1. AlN in Fm-3m, +1.2% shear strain between [110] and [001]: TASK computed smallest direct gap 7.524 eV; vs experiment: AlN (F-43m): smallest direct gap 5.93 eV (film, spectroscopic ellipsometry)
2. AgGaSe₂O₈ in C2/m: WC computed smallest direct gap 1.554 eV
3. CdGa2SiN4 in I-42m, at 10 GPa: HSE06 computed smallest direct gap 3.530 eV
4. ScSeF in C2/m, +2.25% biaxial strain in the (001) plane: evGW@r2SCAN computed smallest direct gap 4.206 eV
5. Y₂In₂GaN₅ in R3̄m, -2.25% (101̄0) biaxial strain, out-of-plane dimension fixed: GW (G₀W₀@HSE06) computed smallest direct gap 2.758 eV
6. Sr₅Se₄Te in Immm, under uniaxial strain of +3.6% in the [001] direction, other dimensions fixed: HSE06 computed smallest direct gap 2.906 eV
7. Ba₂GaSbO₆ in Fm3̄m: HSE06 computed smallest direct gap 2.170 eV
8. Be2CdZnS4 in P3m1: HSE06 computed smallest direct gap 2.994 eV, hole mass (harmonic mean over directions) 0.625 m_e
9. CaN₂Cl₂ in C2/m: evGW@r2SCAN computed smallest direct gap 11.19 eV
10. Mg₂ZnO₃ in Immm, +1.6% [001] uniaxial strain: r2SCAN computed smallest direct gap 4.229 eV
11. InNbO4 in Pnc2: HSE06 computed smallest direct gap 4.940 eV
12. hexagonal perovskite Ba₅Ta₄O₁₅, (0001)-plane biaxial strain: +3%: HSEsol computed smallest direct gap 4.268 eV
13. HfZr₂GeO₈ in Cmm2: DSH computed smallest direct gap 5.210 eV
14. MgCdZn₃O₅ in R3m: HISS+SOC computed smallest direct gap 2.803 eV
15. SrMg₂SbBi in P3m1, at the lattice parameters of BaMg₂SbBi: HSE06 computed smallest direct gap 1.262 eV
16. RhAsSe in P2₁3: MN12-SX computed smallest direct gap 2.292 eV
17. Be₂CdHgTe₄ in I4̄: GLLB-SC computed smallest direct gap 2.015 eV
18. AlBP₂ in P3m1: HSE06 computed smallest direct gap 2.150 eV
19. Al₅N₂P₂As in Imm2: PBEsol computed smallest direct gap 1.584 eV
20. CsRbTe in P4/nmm, -3% biaxial strain in the (001) plane: PBEsol+D3(BJ)-ATM computed smallest direct gap 1.999 eV
21. Ba₂AlBiO₆ in Fm3̄m: HSE06 computed smallest direct gap 1.490 eV
22. LiHfIrGe in F-43m, +4.5% shear strain between [001] and [110]: B3PW91 computed smallest direct gap 2.391 eV
23. MgZnO₂ in R3m, at 10 GPa: HSE06 computed smallest direct gap 3.597 eV; vs experiment: MgZnO2 (alloy, P63mc): band gap 4.5 eV (film)
24. alpha-AgAlO₂: HSE06 computed smallest direct gap 4.191 eV